Calculations on AlIn2Ga9N12 (Cm, monoclinic) with GFN1-xTB (tight binding) yield a Hill shear modulus of 45.99 GPa, a VRH Young's modulus of 118.7 GPa, a highest zone-center phonon frequency of the computed cell of 525.8 cm-1, an energy relative to the composition-weighted average of InGa3N4 and AlGa3N4 in their Cm forms of -13.98 meV per atom, a ν_VRH of 0.290 and a calculated Vickers hardness (empirical relation) of 6.945 GPa.
As measured, PbSe (Fm-3m) has a shear modulus of 25.3 GPa (300 K, ultrasonic pulse-echo), a Young's modulus of 64.3 GPa (polycrystal, PECS sintered, resonant ultrasound spectroscopy), a C11 of 124 GPa (300 K), a C12 of 19.3 GPa (300 K), a C44 of 16 GPa (cubic) and a Poisson's ratio of 0.29 (rock salt, ultrasonic sound velocity). Calculations on rock-salt lead(II) selenide (Fm-3m, cubic) with rVV10+SOC yield a Hill shear modulus of 25.62 GPa, a VRH Young's modulus of 65.33 GPa, a C11 of 116.2 GPa, a C12 of 14.46 GPa, a C44 of 15.56 GPa and a ν_VRH of 0.275.
With PET-OMat-S (machine-learned potential), we obtain for AlIn5P3As3 (Cm) a Hill shear modulus of 29.65 GPa, a VRH Young's modulus of 75.56 GPa, a highest zone-center phonon frequency of the computed cell of 343.3 cm-1, an energy relative to the composition-weighted average of In2PAs and Al2PAs in their Cm forms of 16.57 meV per atom, a ν_VRH of 0.274 and a calculated Vickers hardness (empirical relation) of 4.477 GPa.
With MACE-MPA-0 (machine-learned potential), we obtain for SiCO4 (C2221, orthorhombic) a Hill shear modulus of 61.81 GPa and a VRH Young's modulus of 134.0 GPa.
With PET-OMAD-S (machine-learned potential), we obtain for NaAgCl2 (P4/mmm, tetragonal) a Hill shear modulus of 13.55 GPa, a VRH Young's modulus of 36.70 GPa, a C11 of 58.77 GPa, a C12 of 38.08 GPa, a C13 of 27.96 GPa and a C33 of 72.52 GPa.
With DFT (PBEsol), we obtain for W2MoSi6 (C222) (remark: doubtful) a Hill shear modulus of 158.3 GPa, a VRH Young's modulus of 386.5 GPa, a ν_VRH of 0.220, a longitudinal wave speed cL in a polycrystal of 7.103 km s⁻¹, an aggregate shear-wave velocity VS of 4.254 km s⁻¹ and an elastic-constant Debye temperature TD of 591.0 K.
With MACE-MPA-0 (machine-learned potential), we obtain for Fe2GeSi (Pmn21, orthorhombic) a Hill shear modulus of 90.41 GPa and a VRH Young's modulus of 222.4 GPa.
With DFT (r2SCAN), we obtain for NaH3SeO5 (Cc, monoclinic) a Hill shear modulus of 12.42 GPa, a VRH Young's modulus of 32.36 GPa, a ν_VRH of 0.303, a longitudinal wave speed cL in a polycrystal of 4.059 km s⁻¹, an aggregate shear-wave velocity VS of 2.158 km s⁻¹ and an elastic-constant Debye temperature TD of 317.9 K.
With MACE-MPA-0+D3(BJ) (machine-learned potential), we obtain for Te5Se (C2, monoclinic) (remark: doubtful) a Hill shear modulus of 10.66 GPa, a VRH Young's modulus of 29.73 GPa, an enthalpy of mixing ΔH_mix with respect to pure P3121 tellurium and P3121 selenium of -0.839 meV per atom, a ν_VRH of 0.394, a longitudinal wave speed cL in a polycrystal of 3.004 km s⁻¹ and an aggregate shear-wave velocity VS of 1.255 km s⁻¹.
Calculations on Bi2Sb2STe5 (Pm) with MACE-MPA-0+D3(BJ) (machine-learned potential) yield a Hill shear modulus of 15.77 GPa, a VRH Young's modulus of 40.79 GPa and a ν_VRH of 0.293.
Calculations on In5Ga3Al2Sb10 (Pm, monoclinic) with PET-OMAD-S (machine-learned potential) yield a Hill shear modulus of 22.83 GPa, a VRH Young's modulus of 58.41 GPa, a highest zone-center phonon frequency of the computed cell of 307.7 cm-1, an energy relative to the composition-weighted average of Ga4AlSb5 and In4AlSb5 in their Cm forms of 7.272 meV per atom, a ν_VRH of 0.279 and a calculated Vickers hardness (empirical relation) of 3.448 GPa.
Calculations on LaLuY2O6 (P3m1, trigonal) with SevenNet-0 (machine-learned potential) yield a Hill shear modulus of 27.28 GPa, a VRH Young's modulus of 76.59 GPa, a C11 of 207.9 GPa, a C12 of 140.7 GPa, a C13 of 94.60 GPa and a C33 of 152.8 GPa.